First-principles data

| formula | symmetry | case | functional | remark | result | measured |
|---|---|---|---|---|---|---|
| trigonal ordered W0.25Mo0.75Se1.5Te0.5 | P3m1 | neutral missing tellurium atom (v_Te) (site 2 of 2), supercell of 36 atoms | HSE06@PBE | doubtful | calculated widest band gap in the vicinity of the Fermi level 0.643 eV | - |
| spinel zinc gallate | - | substitutional copper impurity at the zinc site (Cu_Zn), substituted fraction x = 1/4 | PBEsol0 | - | calculated widest band gap in the vicinity of the Fermi level 2.146 eV; calculated energy gap between occupied and unoccupied states 0.000 eV; total spin moment m_s of the cell 1 Bohr magnetons; largest atomic spin magnetic moment 0.640 Bohr magnetons | - |
| monoclinic ordered Mg0.875Zn0.125O | C2/m | neutral missing oxygen atom (v_O) (site 1 of 4), supercell of 32 atoms | DFT-PBE | - | calculated widest band gap in the vicinity of the Fermi level 1.347 eV; calculated energy gap between occupied and unoccupied states 1.347 eV | - |
| orthorhombic ordered Ge0.25Si0.75O2 | Cmmm | neutral oxygen self-interstitial (O_i), supercell of 24 atoms | HSE06@PBE | - | calculated widest band gap in the vicinity of the Fermi level 5.505 eV; calculated energy gap between occupied and unoccupied states 5.505 eV | - |
| trigonal lithium hexafluoroferrate(III) (Li3FeF6) | P-31m | - | DFT-HSE06 | doubtful | calculated widest band gap in the vicinity of the Fermi level 4.939 eV | - |
| hexagonal Mo2K3O7I | P63/mmc | substitutional tungsten impurity at the molybdenum site (W_Mo), substituted fraction x = 1/4 | revPBE | - | calculated widest band gap in the vicinity of the Fermi level 2.799 eV; calculated energy gap between occupied and unoccupied states 2.799 eV | - |
| GeSi5 | Cmc21 | - | DFT-PBE | - | calculated widest band gap in the vicinity of the Fermi level 0.473 eV; calculated energy gap between occupied and unoccupied states 0.473 eV | - |
| tetragonal ordered Hf0.2Zr0.8O2 | I4/m | substitutional vanadium impurity at the hafnium site, substituted fraction x = 1/4 | HSE03 | doubtful | calculated widest band gap in the vicinity of the Fermi level 2.088 eV | - |
| monoclinic InSc2Y2N5 | C2/m | neutral scandium on the yttrium site (Sc_Y), supercell of 30 atoms | DFT-PBEsol | - | calculated widest band gap in the vicinity of the Fermi level 0.726 eV; calculated energy gap between occupied and unoccupied states 0.726 eV | - |
| monoclinic ordered Mg0.6Zn0.4O | C2/m | neutral missing oxygen atom (v_O) (next to 5 Mg and 1 Zn), supercell of 30 atoms | DFT-PBEsol | - | calculated widest band gap in the vicinity of the Fermi level 2.196 eV; calculated energy gap between occupied and unoccupied states 2.196 eV | - |
| monoclinic ordered Ga0.125Al0.875As0.5Sb0.5 | Cm | substitutional cadmium impurity at the aluminum site (Cd_Al) (site 3 of 7), dopant: Cd, 7.14% | DFT-PBEsol | - | calculated widest band gap in the vicinity of the Fermi level 0.210 eV; calculated energy gap between occupied and unoccupied states 0.000 eV | - |
| MnSe | R-3m | Ni substituting for Mn, 1 in 14 | HSE03 | - | calculated widest band gap in the vicinity of the Fermi level 1.690 eV; calculated energy gap between occupied and unoccupied states 1.690 eV; total spin moment m_s of the cell 3 Bohr magnetons; largest atomic spin magnetic moment 4.437 Bohr magnetons | undoped MnSe (NaCl type, Fm-3m): band gap 2.5 eV |
| rhombohedral ordered In1.5Ga0.5O3 | R3 | - | HSE06@PBE | doubtful: the step to a band edge, which was taken from another method's bands, may not hold here | calculated widest band gap in the vicinity of the Fermi level 2.902 eV; calculated energy gap between occupied and unoccupied states 2.902 eV | - |
| trigonal Al2GaAs3 | P3m1 | neutral missing arsenic atom (v_As) (next to 3 Al and 1 Ga), supercell of 24 atoms | DFT-r2SCAN | doubtful: the moment doesn't fit the electron count, so bands are partly filled on this k-mesh | calculated widest band gap in the vicinity of the Fermi level 0.312 eV; calculated energy gap between occupied and unoccupied states 0.000 eV | - |
| triclinic ordered Si2.25Ge0.75N4 | P1 | - | PBE0@PBE | - | calculated widest band gap in the vicinity of the Fermi level 6.005 eV; calculated energy gap between occupied and unoccupied states 6.005 eV | - |
| trigonal Al4GaInN6 | P3m1 | - | HSE06@PBE | - | calculated widest band gap in the vicinity of the Fermi level 2.614 eV; calculated energy gap between occupied and unoccupied states 2.614 eV | - |
| rocksalt lithium chloride | - | neutral missing chlorine atom (v_Cl), supercell of 54 atoms | PBE0 | - | calculated widest band gap in the vicinity of the Fermi level 4.539 eV; calculated energy gap between occupied and unoccupied states 2.158 eV; total spin moment m_s of the cell 1 Bohr magnetons; largest atomic spin magnetic moment 0.008 Bohr magnetons | undoped LiCl (NaCl structure, Fm-3m): band gap 9.4 eV |
| trigonal Al6P5N | P31m | neutral missing aluminum atom (v_Al) (site 1 of 3), supercell of 36 atoms | DFT-HSE06 | - | calculated widest band gap in the vicinity of the Fermi level 0.938 eV; calculated energy gap between occupied and unoccupied states 0.308 eV; total spin moment m_s of the cell 3 Bohr magnetons; largest atomic spin magnetic moment 0.316 Bohr magnetons | - |
| monoclinic ordered MgS0.25Se0.5Te0.25 | Cm | neutral missing sulfur atom (v_S), supercell of 32 atoms | HSE06@PBE | - | calculated widest band gap in the vicinity of the Fermi level 2.324 eV; calculated energy gap between occupied and unoccupied states 2.324 eV | - |
| WMo2S3Se3 | Cm | P substituting for S (site 2 of 3), 16.7% P | PBE+D3(BJ) | - | calculated widest band gap in the vicinity of the Fermi level 0.521 eV; calculated energy gap between occupied and unoccupied states 0.000 eV | - |
| zinc-blende MgSe | F-43m | neutral Mg vacancy, 32-atom cell | DFT-PBEsol | - | calculated widest band gap in the vicinity of the Fermi level 2.249 eV; calculated energy gap between occupied and unoccupied states 0.000 eV | undoped MgSe (zinc blende, F-43m): band gap 4.05 eV (300 K) |
| rhombohedral ordered In0.4Al0.6As | R3m | - | PBE+D3 | - | calculated widest band gap in the vicinity of the Fermi level 0.741 eV; calculated energy gap between occupied and unoccupied states 0.741 eV | - |
| trigonal ordered HfS1.5Se0.5 | P3m1 | neutral hafnium self-interstitial (Hf_i), supercell of 24 atoms | PBE+D3(BJ) | - | calculated widest band gap in the vicinity of the Fermi level 0.462 eV; calculated energy gap between occupied and unoccupied states 0.000 eV | - |
| ScAlN2 | P4/mmm | - | DFT-HSE06 | - | calculated widest band gap in the vicinity of the Fermi level 1.813 eV; calculated energy gap between occupied and unoccupied states 1.813 eV | - |
| tetragonal SrTiO3 | I4/mcm | - | revTPSS | - | calculated widest band gap in the vicinity of the Fermi level 2.065 eV; calculated energy gap between occupied and unoccupied states 2.065 eV | band gap 3.26 eV (perovskite, single crystal, 3 K, optical absorption) |
| K4SeTe | R-3m | I substituting for Se, 25% I | optB88-vdW | - | calculated widest band gap in the vicinity of the Fermi level 1.780 eV; calculated energy gap between occupied and unoccupied states 0.000 eV | - |
| trigonal ordered Mo0.5W0.5S1.5Se0.5 | P3m1 | - | r²SCAN+D3(BJ) | - | calculated widest band gap in the vicinity of the Fermi level 0.818 eV; calculated energy gap between occupied and unoccupied states 0.818 eV | - |
| monoclinic CrKAs2S7 | C2 | substitutional tellurium impurity at the sulfur site (Te_S) (site 1 of 4), substituted fraction x = 1/21 | DFT-HSE06 | - | calculated widest band gap in the vicinity of the Fermi level 2.033 eV; calculated energy gap between occupied and unoccupied states 2.033 eV; total spin moment m_s of the cell 9 Bohr magnetons; largest atomic spin magnetic moment 2.946 Bohr magnetons | - |
| ZrTiO4 | Cm | V substituting for Ti (4-fold site), 16.7% V | DFT (LDA) | - | calculated widest band gap in the vicinity of the Fermi level 1.765 eV; calculated energy gap between occupied and unoccupied states 0.110 eV | undoped ZrTiO4 (alloy, Pbcn): band gap 3.65 eV (diffuse reflectance at room temperature) |
| tetragonal ordered Mg0.5Zn0.5Te | P-4m2 | substitutional phosphorus impurity at the tellurium site (P_Te), substituted fraction x = 1/16 | DFT-PBE | - | calculated widest band gap in the vicinity of the Fermi level 1.482 eV; calculated energy gap between occupied and unoccupied states 0.000 eV | - |
| trigonal Ge3Br2I4 | P-3m1 | neutral missing germanium atom (v_Ge) (next to 6 Br), supercell of 36 atoms | DFT (LDA) | - | calculated widest band gap in the vicinity of the Fermi level 1.939 eV; calculated energy gap between occupied and unoccupied states 0.000 eV | - |
| Zr2HfSe6 | - | substitutional sulfur impurity at the selenium site (S_Se) in a sheet, substituted fraction x = 1/24 | DFT-PBEsol | - | calculated widest band gap in the vicinity of the Fermi level 0.365 eV; calculated energy gap between occupied and unoccupied states 0.365 eV | - |